DFT results

| crystal | space group | case | measured | functional | remark | result |
|---|---|---|---|---|---|---|
| monoclinic ordered Mg0.6Zn0.1Cd0.3 | Cm | - | - | rev-vdW-DF2 | doubtful: it includes the strain energy of another functional's geometry | Mg3Zn2–Mg3Cd2 mixing energy (Immm endmembers as reference) 6.675 meV/atom |
| trigonal WSSe | P-3m1 | -1.6% biaxial strain parallel to (0001) | - | rev-vdW-DF2 | - | volume 18.8 A^3/atom |
| tetragonal Ti2SiC | P4/mmm | -1% axial strain in the [100] direction | - | PBEsol | - | lowest zone-center optical phonon frequency (negative if imaginary) 53.33 1/cm |
| GaAlN2 | Cm | - | Al0.5Ga0.5N (alloy, P63mc): electron mobility 33.6 cm²/(V s) (film, doped, 1.4e+18 carriers per cm³, 295 K, Hall mobility, van der Pauw Hall effect); Al0.5Ga0.5N (alloy, wurtzite, P63mc): hole mobility 2.7 cm²/(V s) (film, 2.2e+17 carriers per cm³, p-type, Mg-doped, on AlN/sapphire template) | PBEsol on HSE06 bands + SOC | - | orientation-averaged electron mobility at 300 K 993.9 cm²/Vs; 300 K hole mobility μp, avg. over crystal directions 87.93 cm²/Vs |
| rhombohedral CaYIrRh3 | R3m | - | - | r2SCAN | - | D_calc 9.904 g/cc; mean nearest-neighbor separation 2.798 Å; cell parameter a 5.314 Å; lattice constant c 12.95 Å; mean bond length at the Ir site for 6-fold coordination 2.649 Å; mean bond length at the Rh site for 6-fold coordination 2.654 Å |
| 1T-ZrTe2 | - | - | - | r²SCAN+D3(BJ) | - | volume 30.7 A^3/atom |
| Pt2NiAl | P4/mmm | - | - | optB86b-vdW | - | volume 13.6 A^3/atom |
| CaNi3ZnAl | P2/m | -1% uniaxial strain along [100] | - | HSE06 | - | calculated band gap 0.00 eV |
| rhombohedral InAlPAs | R3m | +0.5% biaxial strain parallel to (0001) | - | PET-MAD-S 1.6 (machine-learned potential) | - | volume 24.5 A^3/atom |
| monoclinic ordered ZnS0.25Se0.75 | Cm | -1% biaxial strain parallel to (001) | - | PBEsol | - | lowest zone-center optical phonon frequency (negative if imaginary) 53.28 1/cm; average high-frequency dielectric constant 7.076; polarization-averaged long-wavelength refractive index 2.660 |
| Cs2AuBr | Cmcm | on the lattice of Cs2AuCl | - | MVS | - | calculated band gap 0.59 eV |
| B2 NiAl | Pm-3m | -2% axial strain in the [110] direction | unstrained NiAl (CsCl structure, Pm-3m): band gap 0 eV (metallic, no gap) | optB88-vdW | - | calculated band gap 0.00 eV |
| BaMg2O3 | Immm | - | - | DSH | - | calculated direct gap Eg,dir 6.295 eV |
| tetragonal TiNb2Ni2Ru | I4/mmm | - | - | r2SCAN | - | mean density of states in a window of roughly ±0.4 eV centred on EF 0.790 states/eV per atom; maximum zone-centre vibrational frequency of the computational cell 341.8 1/cm |
| cubic ScCu4Al | F-43m | - | - | OFR2 | - | ΔEf -0.30 eV per atom |
| rhombohedral MgY2SnO6 | R-3 | - | - | r2SCAN | - | effective mass of electrons 0.45 m_e |
| monoclinic Sr2Ca4TeSe5 | C2/m | - | - | HSE06 | - | D_calc 4.130 g/cc; mean nearest-neighbor separation 3.022 Å; cell parameter a 22.51 Å; b lattice parameter 4.330 Å; lattice constant c 7.510 Å; angle between the a and c axes of the conventional cell 109.5 ° |
| YBiO4 | P2/c | - | - | PET-OMat-S+D3(BJ) (machine-learned potential) | - | lowest zone-center optical phonon frequency (negative if imaginary) 84.68 1/cm; κl,avg (300 K) 4.057 W/mK; direction-averaged lattice contribution to the thermal conductivity at 300 K with every element isotopically pure 4.058 W/mK |
| hexagonal CrNi2 | P63/mmc | - | - | r2SCAN | doubtful | spin polarisation in the vicinity of the Fermi level -7.44 %; largest local magnetic moment (spin contribution) 0.513 μB |
| Au2CrO2 | P-3m1 | +0.5% biaxial strain in the (0001) plane | - | PBEsol | doubtful: the k-mesh, or the interpolation on it, may be too coarse | net spin moment 0.54 Bohr magnetons per atom |
| monoclinic TlMgAlI2Br4 | C2 | - | - | MS2 | doubtful: it includes the strain energy of another functional's geometry | ΔEf -1.16 eV per atom |
| orthorhombic SnSTe | I212121 | -3% axial strain in the [100] direction | - | SG4 | without LO-TO splitting | top zone-centre optical mode 315 1/cm |
| tetragonal In2Al2SbAs3 | P-4m2 | -0.75% axial strain in the [001] direction | - | r2SCAN | without LO-TO splitting | top zone-centre optical mode 353 1/cm |
| orthorhombic SrMgAgAl2 | Imm2 | - | - | PBEsol | without LO-TO splitting | top zone-centre optical mode 287 1/cm |